First-principles data

* Sc2ZnS4 (space group Fd-3m), neutral S vacancy, 28-atom cell, from the pure elements: DFT-PBE formation energy 3.44 eV
* Na2ZnTaO4 (space group P-6m2), neutral Ta vacancy, 32-atom cell: DFT-r2SCAN mean radial displacement of the defect's first coordination shell (positive outward) 0.674 Å, maximum displacement of a host atom from its unrelaxed position 1.399 Å
* cubic Cd1 H2 (space group Fm-3m, No. 225): DFT-PBEsol (remark: doubtful: it includes the strain energy of another functional's geometry) formation energy per atom 0.51 eV atom⁻¹
* tetragonal Co2 Ni1 Si6 (100) (space group I4/mmm, No. 139), 5.6 Å thick film: r2SCAN+rVV10 E_vac − E_F 4.90 eV
* monoclinic Ba2 Hg3 O14 Pd7 (space group C2/m, No. 12), B_i× center, cell size N_atoms = 26: PW91 DOS within ~0.4 eV of E_F 0.279 states/eV per atom
* triclinic As5 In6 P1 (space group P1, No. 1), Vac_In× center (site 6 of 6), 24-atom supercell, elemental reference states: PET-OMat-S (machine-learned potential) formation energy 3.34 eV
* cubic Ge3 V1 (space group Pm-3n, No. 223), Hf_V center, 25% Hf-doped: DFT-PBEsol DOS within ~0.4 eV of E_F 0.688 states/eV per atom, spin polarization near the Fermi level -0.56 %, total magnetization of the cell 5.519 μ_B, highest spin magnetic moment among all atomic sites 1.555 μ_B
* tetragonal Hf1 O4 Ti1 (001) (space group P-42_1m, No. 113), 6.2 Å thick film: SevenNet-l3i5 (machine-learned potential) surface formation energy 0.87 J/m2
* cubic Pd1 Se2 (100) (space group Pa-3, No. 205), 12.4 Å thick film: DFT-PBEsol E_vac − E_F 4.91 eV; vs measured: Pd1 Se2 (puckered pentagonal layered, Pbca): work function 4.88 eV (film, 20 layers, Kelvin probe force microscopy)
* trigonal In1 N3 Ti2 (space group P-3m1, No. 164), C_N center (next to 3 In and 3 Ti), 1-in-12 replacement: DFT-PBEsol DOS within ~0.4 eV of E_F 0.281 states/eV per atom
* triclinic C1 Si1 Ta1 W1 (space group P-1, No. 2), W_Si× center, +1.2% biaxial strain in the (001) plane of the ordered structure, 24-atom supercell, referenced to the pure elements: DFT-PBEsol formation energy 2.34 eV
* monoclinic Cd2 Hg3 S3 Te3 Zn1 (010) (space group Cm, No. 8), 6.5 Å thick film: r2SCAN+rVV10 theoretical E_g 1.25 eV